Computed values

| compound | space group | system | theory | remark | result | observed |
|---|---|---|---|---|---|---|
| ordered AlP0.2As0.4Sb0.4 | I-4m2, No. 119 | in the unit cell of Ga5PAs2Sb2 | r²SCAN | - | Debye temperature from elastic constants 372.5 K | - |
| C5H5ClIAs | P21/m, No. 11 | at 3 gigapascals | r²SCAN+D3(BJ) | doubtful | m_e* 1.34 m₀ | - |
| C14H10 | P21, No. 4 | at 3 gigapascals | HSE06+D3(BJ) | - | mean atomic volume 8.1 Å^3/atom | C14H10 (P21) at ambient pressure: volume 10.09 Å³/atom (diffraction) |
| Al4RhNi | P3m1, No. 156 | - | PET-OMat-S (machine-learned potential) | without LO-TO splitting | maximum zone-center phonon frequency (no LO-TO splitting) 367 cm⁻¹ | - |